First-principles data

compound	space group	case	observed	method	remark	result
WTiHfN₃	#107	-	-	r2SCAN meta-GGA	-	directionally averaged bare plasma frequency 7.070 eV; free-carrier plasma energy in the ab plane 8.615 eV; ħω_p,c 1.242 eV; direction-averaged ρλ 7.659 10⁻¹⁶ Ω m²; basal-plane resistivity scaling figure of merit (ρ_0λ) 5.161 10⁻¹⁶ Ω m²; c-axis resistivity scaling figure of merit (ρ_0λ) 240.1 10⁻¹⁶ Ω m²
Au₂Pd₈FeCr	#69	-	-	HSE06 hybrid DFT	not the ground state	density of electronic states g(E) within roughly 0.4 eV on either side of the Fermi level 0.485 states/eV per atom; DOS spin polarization near E_F -10.12 %; maximum local spin moment 3.725 Bohr magnetons; ΔH_mix relative to FePd₄Au (Pmmm) and CrPd₄Au (Pmmm) 0.037 meV atom⁻¹
CdCu₂GeS₂Te₂	#42	-	-	HSE06 hybrid DFT	-	calculated direct band gap 0.763 eV
Ga₅MgO₈	#216	-	-	r2SCAN meta-GGA	-	average volume per atom 11 Å^3/atom
GaAl₃C₂O₂	#42	under uniaxial strain of -0.8% in the [010] direction	-	r2SCAN+SOC	-	total energy per atom referenced to zero strain 0.544 meV atom⁻¹; uniaxial stress (tension positive) -1.916 GPa
Ga₃Co₂Ni	#123	-	-	r2SCAN meta-GGA	without LO-TO splitting	highest phonon wavenumber at q = 0 (without LO–TO splitting) 252 cm-1
Heusler GaMnCo₂	#225	-	ordered moment = 3 μB (L21, for Mn)	DFT-LDA	-	density of electronic states g(E) within roughly 0.2 eV on either side of the Fermi level 0.587 states/eV per atom; mean magnitude of the group velocity on the Fermi surface 1.842 10⁵ m/s; DOS spin polarization near E_F 76.78 %; maximum local spin moment 2.581 Bohr magnetons
Al₃InP₃As	#156	-	-	DD-RSH-CAM	-	calculated direct band gap 2.439 eV
Al₅Ga₂P₄Sb₃	#160	-	-	r2SCAN meta-GGA	-	softest optical mode frequency at q = 0 (negative if unstable) 36.44 cm-1; average κ_L at 300 K 19.67 W/(m K); 300 K lattice thermal conductivity (LTC) transverse to the c axis 24.46 W/(m K); κ_ph ∥ c at 300 K 10.10 W/(m K); orientation-averaged phonon thermal conductivity at 300 K for isotopically pure material 19.98 W/(m K)
ZnAl2SiN4	Pm	-	-	r2SCANh	-	calculated direct band gap 3.821 eV
2H-copper gallium oxide	#194	-	CuGaO2 (Pna21): band gap = 1.47 eV (powder, diffuse reflectance absorption edge)	HSE06 hybrid DFT	-	calculated direct band gap 3.815 eV
BAl4As5	I-4	-	-	r2SCAN meta-GGA	-	static relative permittivity 11
TiAs₂S₆	#146	biaxially strained by -1.5% in the (0001) plane	-	PET-OMAD-S+D3(BJ) (machine-learned potential)	-	average volume per atom 20 Å^3/atom
AuScCa₂O₆	#225	-	-	DFT (PBEsol)	-	average volume per atom 12 Å^3/atom
TiCoCu	Cmcm	-	-	r2SCAN meta-GGA	-	Θ_D (elastic) 424.5 K
Nb2TiMo	Cmm2	-	-	MS-PBEl	-	calculated E_g 0.0 eV
Al₄PAs₂Sb	#115	at the lattice parameters of Ga₄PAs₂Sb	-	r2SCAN meta-GGA	without LO-TO splitting	highest phonon wavenumber at q = 0 (without LO–TO splitting) 423 cm-1
AuScBa₂O₆	#225	-	-	r2SCAN+D3(BJ)	-	softest optical mode frequency at q = 0 (negative if unstable) 122.7 cm-1; average high-frequency dielectric constant 5.887; zero-frequency electronic refractive index (directional average) 2.426; Δn (n_e − n_o) 0.000
Mn₄SSeTe₂	#160	-	-	PET-OMat-S (machine-learned potential)	-	K_0 35 GPa
NiW3B4	Cm	+5.4% shear strain between [100] and [010]	-	DFT (PBEsol)	without LO-TO splitting	highest phonon wavenumber at q = 0 (without LO–TO splitting) 796 cm-1
LiAlSe2	I-42d	-	-	DFT-LDA	-	ΔE_f -1.1 eV/atom
Mg5Se2Te3	I-4m2	-	-	vdW-DF-C09	-	elastic stiffness coefficient c33 46.50 GPa; elastic stiffness coefficient c44 19.37 GPa; Poisson's ratio (Voigt–Reuss–Hill average) 0.350; longitudinal wave speed c_L in a polycrystal 4.063 km/s; S-wave velocity of the polycrystalline material 1.951 km/s; Θ_D (elastic) 207.9 K
Cu2SnTe3	Imm2	+0.8% biaxial strain in the (001) plane	-	r2SCAN-L	-	density of electronic states g(E) within roughly 0.2 eV on either side of the Fermi level 0.114 states/eV per atom
Zr₂BiNaO₆	#146	-	-	r2SCAN meta-GGA	without LO-TO splitting	highest phonon wavenumber at q = 0 (without LO–TO splitting) 775 cm-1